Formula & Symmetry & System & Method & Result & experimental value \\
\hline
CsRbCd2SbBi & Pmm2 & 1 + 1 superlattice & PET-OMat-S (machine-learned potential) & formation energy -0.4 eV/atom & - \\
silver(I,III) oxide & No. 12 & - & RPA@r2SCAN & formation energy 0.0 eV/atom & AgO (P21/c): formation enthalpy = -12 kJ/mol (at 298 K) \\
A-lanthana & - & - & MACE-MPA-0 (machine-learned potential) & formation energy -3.6 eV/atom & formation enthalpy = -428.7 kcal/mol, or -3.718 eV/atom (hexagonal, 298.15 K) \\
Sr2Al2Sn3 & C2/m & - & DFT-r2SCAN & mean atomic volume 28 A^3/atom & - \\
KNaCu2Te2 & P-3m1 & - & DFT-PBEsol & hole effective mass (harmonic mean over directions) 0.165 m₀; Hill shear modulus 20.26 GPa; VRH-averaged elastic modulus E 50.84 GPa; elastic stiffness coefficient c11 103.2 GPa; elastic stiffness coefficient c12 41.87 GPa; elastic stiffness coefficient c13 13.29 GPa & - \\
tantalum disulfide & - & two-dimensional (2D) nanosheet, two monolayers stacked with a 180° twist, sulfur above tantalum & r2SCAN+D3(BJ) & unit-cell parameter a 3.325 Å; ⟨dNN⟩ 2.468 Å; separation of the outermost nuclei along the surface normal 9.264 Å; vertical separation of the two layer centers 6.158 Å & - \\
scandium(III) selenide & - & two-dimensional (2D) nanosheet, bilayer, parallel stacking, Se above subsurface Se & N12-SX & IP 6.8 eV & - \\
ZrPtCuIn & No. 131 & - & MACE-MPA-0 (machine-learned potential) & mean atomic volume 18 A^3/atom & - \\